Computed values

trigonal VWS3Se (space group P3m1) was studied in r²SCAN+D3(BJ), where its average DOS within approximately ±0.2 eV of the Fermi level equals 0.120 states/eV per atom, its spin polarization near EF equals -67.55 % and its largest single-site spin moment (m_max) equals 0.956 Bohr magnetons.
rhombohedral YInS2 (space group R3m) was studied in r²SCANh, where its calculated energy band gap equals 1.73 eV.
Within optB86b-vdW, monoclinic Sn5Pb3Si2 (space group Cm) is found to have an average DOS within approximately ±0.2 eV of the Fermi level of 0.143 states/eV per atom.
monoclinic Sr4Sn4AsP3 (space group Cm) was studied in DFT-PBEsol, where its mean separation ⟨d⟩ between arsenic and its 2 closest neighbors equals 2.485 Å and its mean separation ⟨d⟩ between phosphorus and its 2 closest neighbors equals 2.331 Å.
monoclinic TlSeO3F (space group P21/m) was studied in DFT-PBEsol, where its ΔEf equals -1.02 eV per atom.
Within PET-OMAD-S (machine-learned potential), orthorhombic MgZn3Se3Te (space group Amm2) ((001) in-plane biaxial strain of +3%) is found to have a V/N of 25.2 Å³/atom.
Within SevenNet-0 (machine-learned potential), orthorhombic Ti3NbN4 (space group Pmm2) is found to have a G_Hill of 147.4 GPa, a Hill-averaged Young's modulus of 382.1 GPa, a ν_VRH of 0.296, a polycrystalline P-wave velocity of 9.243 km s⁻¹, an isotropic aggregate VS of 4.976 km s⁻¹ and a θD^el of 762.7 K.
In3AlP4 (space group R3m) (+2.25% shear strain between [11-20] and [0001]) was studied in DFT-r2SCAN (remark: without LO-TO splitting), where its ω_max(Γ) equals 437 cm⁻¹.
TiP-type zirconium monoarsenide (space group P63/mmc) (2.5 GPa) was studied in DFT-PBEsol, where its V/N equals 19.5 Å³/atom. Experiment gives ZrAs (P63/mmc) at ambient pressure a volume of 20.16 Å³/atom (diffraction).
tetragonal Ba4Zr3O10 (space group I4/mmm) was studied in DFT-PBEsol, where its static dielectric constant ε0 equals 52.8.
monoclinic CaLaN4 (space group C2) was studied in DFT-HSE06 (remark: doubtful: it includes the strain energy of another functional's geometry), where its ΔEf equals -0.55 eV per atom.
Within DFT-HSE06, trigonal PtPbPO6 (space group P312) is found to have a single-crystal elastic constant C33 of 145.2 GPa, a single-crystal elastic constant C44 of 56.41 GPa, a ν_VRH of 0.292, a polycrystalline P-wave velocity of 5.277 km s⁻¹, an isotropic aggregate VS of 2.862 km s⁻¹ and a θD^el of 419.9 K.
Within PET-MAD-S 1.6+D3(BJ) (machine-learned potential), Ga4TeS3 (space group P3m1) (-2.25% biaxial strain in the (0001) plane, other dimensions held) (remark: without LO-TO splitting) is found to have an ω_max(Γ) of 360 cm⁻¹.
tetragonal Sr2CuInO3S (space group P4/nmm) was studied in DFT-r2SCAN, where its ΔEf equals -2.06 eV per atom.
beta-GaSe (space group P63/mmc) (+2% biaxial strain in the (10-10) plane) was studied in PBEsol+D3(BJ), where its V/N equals 23.8 Å³/atom. When unstrained GaSe (P63/mmc) is measured, the volume is 24.13 Å³/atom (diffraction).
InScAu2Si2 (space group P-6m2) was studied in DFT-r2SCAN, where its average DOS within approximately ±0.2 eV of the Fermi level equals 0.320 states/eV per atom.
Within DFT-r2SCAN, tetragonal VCo2Zn (space group P4/mmm) is found to have a V/N of 11.5 Å³/atom.
Within DFT-r2SCAN, rhombohedral niobium arsenide (space group R3m) is found to have an average DOS within approximately ±0.2 eV of the Fermi level of 0.560 states/eV per atom, an average Fermi velocity of 3.267 10⁵ m/s, an intraband plasma frequency ωp (isotropic average) of 3.533 eV, an intraband plasma energy for polarisation parallel to the basal plane of 4.027 eV, a bare c-axis plasma frequency ωp,c of 2.235 eV and a ρ × λ (directional average) of 16.39 10⁻¹⁶ Ω m².
Within DFT-HSE06, rhombohedral TaNb2B6 (space group R-3m) is found to have a calculated energy band gap of 0.00 eV.
Within DFT-PBEsol, In2HgTe2 (space group P21/m) is found to have a θD^el of 118.9 K.
Within GW (G0W0@HSE06), cubic Li2BiIO6 (space group Fm-3m) is found to have a calculated lowest direct bandgap of 4.537 eV.
Within DFT-r2SCAN, monoclinic Zn2Cd2STe3 (space group C2) is found to have a hole conductivity effective mass (directional harmonic mean) of 0.249 m_0, a highest Γ-point phonon frequency of the simulation cell of 281.4 cm⁻¹ and a ΔH_mix relative to Zn4STe3 (I-42m) and Cd4STe3 (I-42m) of 3.721 meV per atom.
cubic Zr3VO (space group Pm-3m) was studied in DFT-HSE06, where its V/N equals 17.2 Å³/atom.
Within DFT-r2SCAN, emplectite (CuBiS2) (1.5 GPa) is found to have a calculated lowest direct bandgap of 0.919 eV. In experiments on CuBiS2 (Pnma) at ambient pressure, the band gap is 1.65 eV (approximate value).
trigonal Cd4Zn4S7Se (space group P3m1) was studied in Stillinger-Weber (force field), where its lowest optical phonon frequency at Γ (imaginary shown as negative) equals 30.55 cm⁻¹.
LiCuS (space group P-6m2) was studied in SG4, where its G_Hill equals 12.21 GPa, its Hill-averaged Young's modulus equals 34.32 GPa, its single-crystal elastic constant C11 equals 149.3 GPa, its single-crystal elastic constant C12 equals 124.2 GPa, its single-crystal elastic constant C13 equals 7.54 GPa and its single-crystal elastic constant C33 equals 69.71 GPa.
Within DFT-PBEsol, TiNb2RuN2 (space group Imm2) is found to have a polycrystalline P-wave velocity of 6.968 km s⁻¹, an isotropic aggregate VS of 3.763 km s⁻¹ and a θD^el of 543.7 K.
tetragonal V4MoC4 (space group I4/m) was studied in DFT-HSE06, where its lowest optical phonon frequency at Γ (imaginary shown as negative) equals 123.2 cm⁻¹.
monoclinic Ag2CdGeSeTe3 (space group Cm) was studied in SG4, where its V/N equals 29.6 Å³/atom.
orthorhombic bismuth(III) phosphate (space group Cmcm) was studied in r²SCAN+D3(BJ), where its lowest optical phonon frequency at Γ (imaginary shown as negative) equals -38.60 cm⁻¹, its relative permittivity εr (electronic contribution, averaged over directions) equals 3.959 and its directionally averaged long-wavelength refractive index equals 1.990.
Within PET-OMat-S (machine-learned potential), monoclinic HfMnAu4 (space group C2/m) ([010], [100] shear strain component = +1.5%) is found to have a strain energy per atom of 0.757 meV per atom and a τ_shear of 0.924 GPa.
orthorhombic Mg2ZnS2Se (space group Cmc21) was studied in MS-B86bl (remark: doubtful: the cell isn't fully relaxed), where its calculated energy band gap equals 3.21 eV.